SnF3 [Fm-3m, #225] by AFQMC on the volume (with the RPA's size correction) => auxiliary-field QMC bulk modulus B 55.6 GPa, AFQMC equilibrium volume 20.58 Å³ per atom, auxiliary-field quantum Monte Carlo correction to the volume -0.1 %
Ca2ScNbO6 [P2_1/c, #14] by AFQMC on the volume (with the RPA's size correction) => auxiliary-field QMC bulk modulus B 165 GPa, AFQMC equilibrium volume 12.14 Å³ per atom, auxiliary-field quantum Monte Carlo correction to the volume -0.3 %
orthorhombic MgGeN2 [Pna2_1, #33] by AFQMC on the volume (with the RPA's size correction) => auxiliary-field QMC bulk modulus B 156.7 GPa, AFQMC equilibrium volume 11.82 Å³ per atom, auxiliary-field quantum Monte Carlo correction to the volume 0.7 %
trirutile ZnSb2O6 by AFQMC on the volume (with the RPA's size correction) => auxiliary-field QMC bulk modulus B 197.3 GPa, AFQMC equilibrium volume 11.29 Å³ per atom, auxiliary-field quantum Monte Carlo correction to the volume -0.3 %; vs observed: volume = 11.19 Å³/atom (diffraction)
BaSrYNbO6 [F-43m, #216] by AFQMC on the volume (with the RPA's size correction) => auxiliary-field QMC bulk modulus B 145.7 GPa, AFQMC equilibrium volume 14.72 Å³ per atom, auxiliary-field quantum Monte Carlo correction to the volume -0.8 %
CaZn2N2 [P-3m1, #164] by AFQMC on the volume (with the RPA's size correction) => auxiliary-field QMC bulk modulus B 140 GPa, AFQMC equilibrium volume 12.35 Å³ per atom, auxiliary-field quantum Monte Carlo correction to the volume 1.8 %
Nowotny–Juza LiCdAs by AFQMC on the volume (with the RPA's size correction) => auxiliary-field QMC bulk modulus B 61.5 GPa, AFQMC equilibrium volume 20.40 Å³ per atom, auxiliary-field quantum Monte Carlo correction to the volume -1.1 %
3R-AgScO2 by AFQMC on the volume (with the RPA's size correction) => auxiliary-field QMC bulk modulus B 137.4 GPa, AFQMC equilibrium volume 13.80 Å³ per atom, auxiliary-field quantum Monte Carlo correction to the volume 1.2 %
YZnPO [R-3m, #166] by AFQMC on the volume (with the RPA's size correction) => auxiliary-field QMC bulk modulus B 108.5 GPa, AFQMC equilibrium volume 16.39 Å³ per atom, auxiliary-field quantum Monte Carlo correction to the volume -0.1 %
SrMg3GeN4 [Cm, #8] by AFQMC on the volume (with the RPA's size correction) => auxiliary-field QMC bulk modulus B 106.5 GPa, AFQMC equilibrium volume 13.17 Å³ per atom, auxiliary-field quantum Monte Carlo correction to the volume 0.4 %
cubic BaSnO3 [Pm-3m, #221] by AFQMC on the volume (with the RPA's size correction) => auxiliary-field QMC bulk modulus B 162.7 GPa, AFQMC equilibrium volume 13.91 Å³ per atom, auxiliary-field quantum Monte Carlo correction to the volume -0.4 %; vs observed: bulk modulus = 145.8 GPa (polycrystal, 95% dense, ultrasonic pulse-echo), volume = 13.87 Å³/atom (diffraction)
MgAl2GeN4 [I-42m, #121] by AFQMC on the volume (with the RPA's size correction) => auxiliary-field QMC bulk modulus B 188.1 GPa, AFQMC equilibrium volume 11.14 Å³ per atom, auxiliary-field quantum Monte Carlo correction to the volume 0.9 %